Compound	Symmetry	Case	measured	Method	Remark	Result
NiMoF6	R-3	-	-	WC	-	average volume per atom 12.7 Å^3/atom
Ba₂PbSnSe₃S	Pm	-	-	PBEsol	-	bulk elastic modulus 42 GPa
CdSnSe₂	P4/mmm	in the unit cell of CdPbSe₂	-	HSE06	-	frequency of the lowest Γ-point optical mode (negative values denote imaginary frequencies) -45.11 cm^-1
Cu2CdGeTe4	I-42m	+0.8% uniaxial strain along [001]	-	r2SCAN+D3(BJ)-ATM	-	theoretical electronic band gap 0.16 eV
Ti4C3N	P4/mmm	-	-	PET-MAD-S 1.6 (machine-learned potential)	-	average volume per atom 10.1 Å^3/atom
TaRuNiAl	F4̄3m	-	-	WC	-	average Fermi velocity 3.200 10⁵ m/s
La₄Ga₄SeS	C2/m	-	-	PBEsol	-	average volume per atom 24.2 Å^3/atom
Nb₂O₅	C2/m	-	volume = 14.64 Å³/atom (diffraction)	MACE-MPA-0 (machine-learned potential)	doubtful: it relaxed to a cell whose proportions differ from the given one's by over 8%	average volume per atom 19.2 Å^3/atom